DFT results

r²SCAN run on rutile GeO2 [P4_2/mnm, no. 136] finished: unit-cell parameter a = 4.411 angstrom, c-axis length = 2.870 angstrom [experiment: a = 4.397, c = 2.863 Å (diffraction)]
PBE run on monoclinic ordered Hf0.5Zr0.5O2 [P2_1, no. 4], (100) surface, t_film = 15.3 Å finished: specific surface energy = 1.52 J/m²
PBE+D3(BJ) run on monoclinic TiSn2S6 [C2/m, no. 12] finished: calculated VBM–CBM gap = 0.16 eV
MACE-MPA-0 (machine-learned potential) run on trigonal MnPtTe2 [P-3m1, no. 164] finished: volume = 22.9 Å³ per atom
PBE+D3(BJ) run on CuPt-ordered InAs0.5Sb0.5, (11-20) surface, t_film = 4.5 Å finished: ionisation energy = 4.78 eV
HSE06@PBE run on rock-salt RbF [Fm-3m], (001) surface, 11.5 Å film finished: electron affinity (EA) = 0.69 eV
LDA run on TiO2(B) [C2/m, no. 12], (100) surface, t_film = 17.3 Å finished: ionisation energy = 7.80 eV [experiment: TiO2 (phase not stated): ionisation energy 7.3 eV]
HSE06@PBE run on monoclinic ordered Mg0.25Cd0.25Zn0.5O [Cm, no. 8], (010) surface, t_film = 5.0 Å finished: ionisation energy = 7.06 eV
PBEsol run on monoclinic ordered W0.5Mo0.5Si2 [C2/m, no. 12], neutral Mo vacancy, supercell size: 36 atoms, reference: pure elements finished: E_form = 3.87 eV
PBE run on FeSi-type RuSi [P213] finished: volume = 13.3 Å³ per atom
PBE run on monoclinic In5AlN4AsP [Cm, no. 8] finished: density of states N(E) averaged over approximately EF ± 0.4 eV = 0.071 states/eV per atom, E_mix (ref. In5AlN4P2 and In5AlN4As2, both Cm) = -1.090 meV atom⁻¹
LDA run on NiAl2 [P-3m1], neutral H interstitial, 27-atom cell, Ni-rich (remark: doubtful: it includes the strain energy of another functional's geometry) finished: E_form = -0.15 eV
PBEsol run on chalcopyrite AgAlSe2 [I-42d, no. 122], (110) surface, t_film = 8.5 Å finished: electron affinity (EA) = 4.15 eV
PET-MAD-S 1.6 (machine-learned potential) run on rock-salt InN, (001) surface, t_film = 13.9 Å finished: specific surface energy = 0.95 J/m²
PW91 run on hexagonal Nb3Te4 [P6_3/m, no. 176], (0001) surface, t_film = 9.0 Å finished: density of states N(E) averaged over approximately EF ± 0.2 eV = 0.945 states/eV per atom
RPBE run on CoAg, (11-20) film, about 8 Å thick, with Al for the outermost Ag finished: magnetic moment per atom = 0.82 μB/atom
r²SCAN run on trigonal Ge2SbAuTe5 [P3m1, no. 156], Bi at the Ge position (site 1 of 2), 1 out of 8 (remark: doubtful: it includes the strain energy of another functional's geometry) finished: substitution energy E_sub = -0.35 eV
vdW-DF2 run on hexagonal Ta3SnS6 [P6_3/mcm, no. 193], neutral Ta vacancy (site 2 of 2), supercell size: 40 atoms, reference: pure elements (remark: doubtful: it includes the strain energy of another functional's geometry) finished: E_form = 3.47 eV
LDA run on rutile RhO2 finished: density of states N(E) averaged over approximately EF ± 0.2 eV = 0.618 states/eV per atom
PBE run on trigonal TaWN2 [P3m1, no. 156], (11-20) surface, t_film = 9.1 Å finished: density of states N(E) averaged over approximately EF ± 0.2 eV = 0.421 states/eV per atom
r²SCAN run on orthorhombic ordered Hf0.5Ti0.5O2 [Pmc2_1, no. 26], neutral interstitial Cu, supercell size: 24 atoms, reference: pure elements finished: E_form = 2.27 eV
PBEsol run on tetragonal Cu2Sb [P4/nmm, no. 129], neutral Sb vacancy, 24-atom supercell finished: density of states N(E) averaged over approximately EF ± 0.4 eV = 0.311 states/eV per atom
PBEsol run on hexagonal CoCu [P-6m2, no. 187] finished: magnetic moment per atom = 0.84 μB/atom
RPBE run on orthorhombic RuWO5 [Pmma, no. 51], Ta at the W position, 1 out of 4 (remark: doubtful: it includes the strain energy of another functional's geometry) finished: substitution energy E_sub = -2.32 eV